Au2CdSiSeTe3 in P1 by LDA (remark: doubtful: it includes the strain energy of another functional's geometry) → formation energy -0.02 eV per atom
orthorhombic Nb6MoCo in Pmmm by LDA → density of states within about 0.2 eV of the Fermi level 0.795 states/eV per atom
tetragonal Cs2NiBr5 in P4/mmm by r²SCAN → bulk modulus 12 GPa
orthorhombic MnRhNiGa in Pmmm by MS-B86bl → net magnetic moment 1.15 μB per atom
hexagonal ZnS in P6_3mc by Stillinger-Weber (force field) → volume 19.8 Å³ per atom [experiment: volume = 19.78 Å³/atom (16-layer polytype, diffraction)]
monoclinic NbCr2MnO8 in Cm by r²SCAN → mean distance from the Nb site to its 6 nearest neighbours 1.984 Å
cubic LiAlC4N4 in P-43m by PET-OMAD-S+D3(BJ) (machine-learned potential) → shear modulus (Hill average) 1.68 GPa, Young's modulus (Hill average) 4.96 GPa, elastic constant C11 32.44 GPa, elastic constant C12 31.80 GPa, elastic constant C44 4.22 GPa, Poisson's ratio (Hill average) 0.474
tetragonal CoPt4Ge3 in I4/mmm by PBEsol → formation energy -0.16 eV per atom
monoclinic BeP2 in P2_1/c, at 2.5 GPa by mBJ (remark: doubtful) → mean electron effective mass 0.49 electron masses
trigonal V2Pt2Se5Te3 in P3m1, spins ferromagnetic by r2SCAN+D3(BJ) → density of states within about 0.4 eV of the Fermi level 0.506 states/eV per atom, spin polarisation near the Fermi level 61.64 %, largest spin moment on one atom 1.709 μB
tetragonal V2CrMo3Mn6 in I4mm, at 6 GPa by r²SCAN → computed band gap 0.00 eV
monoclinic Mg2HgO3 in P2/m, on the lattice of Mg2CdO3 by r²SCAN → median energy of the optical transitions 6.434 eV
monoclinic Rh6Pt in C2/m by MS1 → density of states within about 0.2 eV of the Fermi level 1.217 states/eV per atom
hexagonal RuN3O3Br in P6_3mc by DD-RSH-CAM+SOC → computed smallest direct gap 3.804 eV
hexagonal FeSn in P6/mmm by TM → net magnetic moment 0.96 μB per atom
trigonal CaMgCu2Al2 in P-3m1 by SevenNet-0 (machine-learned potential) (remark: without LO-TO splitting) → highest zone-center phonon frequency 309 cm⁻¹
monoclinic SnPt2Se6 in C2/m, +1% uniaxial strain along [010] by r2SCAN+D3(BJ) → mean electron effective mass 0.42 electron masses
tetragonal Sr2Ti2Sb2OF2 in I4/mmm, -1% biaxial strain in the (001) plane by r²SCAN → density of states within about 0.2 eV of the Fermi level 0.400 states/eV per atom, energy relative to the unstrained cell 2.343 meV/atom, mean in-plane stress, positive in tension -1.732 GPa
Ni2CuAl6 in Immm by MS0 → density of states within about 0.2 eV of the Fermi level 0.369 states/eV per atom
tetragonal LuPb in I4_1/amd by r²SCAN → density of states within about 0.2 eV of the Fermi level 0.315 states/eV per atom, mean Fermi velocity 6.084 10⁵ m/s
monoclinic Rb2LaInO4 in P2/m by SevenNet-l3i5+D3(BJ) (machine-learned potential) → lowest optical phonon at the zone centre (negative if imaginary) 63.77 cm⁻¹
Cd2NiO3 in P-3m1, spins parallel by PBEsol → volume 11.5 Å³ per atom
tetragonal Nb2Mo5 in I4/mmm by r²SCAN → elastic constant C33 433.6 GPa, elastic constant C44 85.79 GPa, Poisson's ratio (Hill average) 0.312, longitudinal speed of sound in a polycrystal 6.288 km/s, transverse speed of sound in a polycrystal 3.289 km/s, elastic Debye temperature 432.6 K
triclinic C12H10CuN12 in P-1, +1.5% biaxial strain in the (001) plane, other dimensions held by r2SCAN+D3(BJ) → net magnetic moment 0.03 μB per atom